First-principles data

DFT-PBEsol predicts that a (110)-oriented AuIn surface (P4/mmm, No. 123) (7.8 Å thick film) has a work function of 4.4 eV.
DFT-PBE gives the (111) surface of fluorite-type CoSi2 (Fm-3m) (12.3 Å film) a work function of 4.9 eV. In the lab, CoSi2 (Fm-3m) shows a work function of 4.77 eV (photoemission in ultrahigh vacuum).
DFT-HSE06 gives a (110)-oriented half-Heusler zirconium nickel stannide surface (F4̄3m, No. 216) (6.4 Å thick film) a work function of 4.0 eV.
DFT-r2SCAN gives a (100)-oriented VWN₂ surface (Imm2, No. 44) (8.5 Å thick film) a work function of 4.6 eV.
PBE+D3(BJ) predicts that a (110)-oriented Mg₂AuCd surface (Fm3̄m, No. 225) (7.1 Å thick film) has a work function of 4.0 eV.
optB88-vdW predicts that a 2D sheet of WMoTe₄ has a work function of 4.1 eV.
DFT-PBEsol predicts that a (111)-oriented bcc elemental iron surface (6.5 Å thick film) has a work function of 4.0 eV. When it is measured, the work function is 4.81 eV ((111) face).
DFT-PBE gives the (10-10) surface of RbC8 (P6/mmm) (4.3 Å film) a work function of 4.2 eV.
DFT-r2SCAN gives a sheet of NbSeTe (P-3m1) (3 layers) (remark: doubtful) a work function of 5.5 eV.
DFT-PBEsol predicts that a (112̄0)-oriented HfMoN₂ surface (P6̄m2, No. 187) (7.3 Å thick film) has a work function of 4.1 eV.
DFT-PBEsol gives a (010)-oriented CoNiRu surface (Imm2, No. 44) (3.5 Å thick film) a work function of 5.1 eV.
DFT (LDA) predicts that the (11-20) surface of TaNbN2 (P-6m2) (7.3 Å film) has a work function of 4.5 eV.
DFT-PBE predicts that a (100)-oriented η2-AlCu surface (15.9 Å thick film) has a work function of 4.0 eV.
DFT-PBE predicts that a (001)-oriented MnP-type nickel monosilicide surface (8.4 Å thick film) has a work function of 4.5 eV. Experiment gives NiSi (Pnma) a work function of 4.82 eV.
DFT-PBE gives the (11-20) surface of BiCu (P63/mmc) (8.8 Å film) a work function of 4.2 eV.
DFT-r2SCAN predicts that the (111) surface of L12 MnPt3 (Pm-3m) (9.1 Å film) has a work function of 5.1 eV.